Simulation summary

| crystal | space group | theory | remark | result | experiment |
|---|---|---|---|---|---|
| K₃BP₂ | C2/c | GGA-PBE | - | enthalpy of formation -0.42 eV atom⁻¹ | - |
| HgAu₂SnSe₄ | I-4 | r²SCAN+rVV10 | - | cell volume per atom 27.8 Å^3/atom | - |
| YNiMn₂O₆ | Pc | r²SCAN | - | max. atomic moment 3.00 μ_B; saturation magnetisation μ_0M_s 0.57 T; absolute spin polarisation at the Fermi level 100 %; min(E_non-FM) − EFM -32 meV per magnetic atom | - |
| NaInAl₂S₄ | P4/mcc | r²SCAN | the crystal is unstable | energy change ΔE on losing sulfur as a solid 1.39 eV per S atom | - |
| KCuF4 | Cmc21 | r²SCAN | - | D_calc 3.56 g/cm³; decomposition energy ΔEd (compound minus competing phases) 17 meV/atom; cohesive energy of the solid 3.56 eV atom⁻¹ | - |
| Cs₂Bi₂MnS₅ | Pnma | HSE | - | calculated electronic band gap 2.37 eV | - |
| BaAl₂Si₂ | Cmcm | r²SCAN | - | enthalpy of formation -0.30 eV atom⁻¹ | - |
| BaNiS₂ | P4/nmm | GGA-PBEsol | - | B0 70 GPa; shear modulus μ 33 GPa; modulus of elasticity in tension 86 GPa | - |
| U2W3Si4 | P21/c | r²SCAN | - | max. atomic moment 1.92 μ_B; saturation magnetisation μ_0M_s 0.34 T; absolute spin polarisation at the Fermi level 28 %; min(E_non-FM) − EFM 8 meV per magnetic atom | - |
| Ta₅Nb₅B₇C₃ | Amm2 | GGA-PBE | - | net magnetic moment μ 0.00 Bohr magnetons per atom | - |
| BiCdSe₂Br | C2/m | r²SCAN+rVV10 | - | cell volume per atom 27.2 Å^3/atom | BiCdSe2Br (Pnma): volume = 27.14 Å³/atom (293 K, diffraction) |
| AgBiOCl2 | P21/m | r²SCAN+rVV10 | - | cell volume per atom 19.4 Å^3/atom | - |
| RbKMn₂N₂ | P4mm | r²SCAN | - | D_calc 2.77 g/cm³; decomposition energy ΔEd (compound minus competing phases) 85 meV/atom; cohesive energy of the solid 3.25 eV atom⁻¹; N(EF) 0.27 per eV per atom | - |
| Au(IO₃)₂ | P2₁/c | r²SCAN | - | D_calc 5.39 g/cm³; decomposition energy ΔEd (compound minus competing phases) 77 meV/atom; cohesive energy of the solid 2.68 eV atom⁻¹ | - |
| monoclinic gallium sesquisulfide | Cc | the RPA on formation and cohesion (on PBEsol's orbitals) | - | RPA formation energy -0.82 eV atom⁻¹; atomisation energy per atom within the random phase approximation (RPA) 3.49 eV atom⁻¹ | formation enthalpy = -516.3 kJ/mol (298 K), cohesive energy = 3.92 eV per atom (heats of formation) |
| zircon (ZrSiO₄) | - | GGA-PBE | - | shear modulus μ 96.9 GPa; modulus of elasticity in tension 251 GPa | shear modulus = 109 GPa (zircon, single crystal, 298 K, isotropic average, nonmetamict), Young's modulus = 195 GPa (zircon, ceramic, 298 K, monolithic, average of four samples, flexure load-deflection) |
| KMnS2 | I-4m2 | r²SCAN | - | max. atomic moment 3.71 μ_B; saturation magnetisation μ_0M_s 0.50 T; absolute spin polarisation at the Fermi level 100 %; min(E_non-FM) − EFM 29.8 meV per magnetic atom | - |
| NbMoSe₄ | Pm | r²SCAN+rVV10 | - | net magnetic moment μ 0.00 Bohr magnetons per atom | - |
| NaLa₅S₈ | I-4 | r²SCAN | - | cell volume per atom 24.0 Å^3/atom | - |
| MnRhIr₂Si₂ | Pm | r²SCAN | - | net magnetic moment μ 0.00 Bohr magnetons per atom | - |
| B2O3 | P32 | r²SCAN0 | - | calculated electronic band gap 11.95 eV | B2O3 (amorphous): optical gap = 7.2 eV |
| BaCu₂Ge₂ | P4/nmm | r²SCAN | - | net magnetic moment μ 0.00 Bohr magnetons per atom | - |
| Sr3Co2O5Br2 | Imm2 | r²SCAN+U+rVV10 | - | net magnetic moment μ 0.00 Bohr magnetons per atom | - |
| Cr₂WO₆ | P312 | r²SCAN+U | - | max. atomic moment 2.50 μ_B; saturation magnetisation μ_0M_s 0.76 T; min(E_non-FM) − EFM 6.5 meV per magnetic atom | Cr2WO6 (P42/mnm): ordered moment = 2.14 μB (for Cr, 4.2 K) |